We ran SCAN0 on Ga₂AlSb₃ (space group I4̄m2) (+3.6% [100] uniaxial strain) and found that its theoretical smallest direct gap is 1.253 eV.
We ran evGW@r²SCAN on patronite VS₄ and found that its theoretical smallest direct gap is 1.881 eV. Experimentally, it has a band gap of 1.0 eV (approximate).
We ran DD-r²SCANH on Ca2Sn3O8 (space group C2/m) (-2% uniaxial strain along [010]) and found that its theoretical smallest direct gap is 6.176 eV.
We ran r²SCAN+SOC on In₃Se₂SF₃ (space group R32) and found that its theoretical smallest direct gap is 1.703 eV.
We ran PBEsol+D3 on Be₂CuInS₄ (space group I4̄2m) (in the unit cell of Be₂CuGaS₄) and found that its theoretical smallest direct gap is 1.859 eV.
We ran LDA (VWN) on SnS (space group P3m1) (ε_biax = +0.75% in the (0001) plane) and found that its theoretical smallest direct gap is 1.162 eV. Measurements on unstrained SnS (Pnma) find a smallest direct gap of 1.23 eV (20 K, photoreflectance).
We ran HSE06+D3(BJ) on CdI2-type HfSe₂ (-0.5% [0001] uniaxial strain) and found that its theoretical smallest direct gap is 2.243 eV. As measured, unstrained HfSe2 (1T, P-3m1) has a smallest direct gap of 2.02 eV (reflectivity).
When BeZn₅S₄Te₂ (space group P3m1) is calculated with HSE06, the theoretical smallest direct gap is 1.310 eV.
We ran B1WC on monoclinic InSe (space group C2/m) and found that its theoretical smallest direct gap is 2.010 eV. In experiments on InSe (layered), the smallest direct gap is 1.42 eV (optical).
When Sn₃SSe₅ (space group R3) (sheared by +2.4% between the [11̄00] and [112̄0] axes) is calculated with HSE06+D3(BJ), the theoretical smallest direct gap is 1.513 eV. Experimentally, unstrained Sn3SSe5 (alloy, P-3m1) has an optical gap of 1.41 eV (300 K, piezoreflectance).
We ran sX-LDA on γ-Si₃N₄ and found that its theoretical smallest direct gap is 4.612 eV. In experiments on it, the band gap is 4.8 eV (cubic spinel, powder, soft X-ray absorption and emission spectroscopy).
When BSbO4 (space group F-43m) is calculated with HSE06, the theoretical smallest direct gap is 4.250 eV.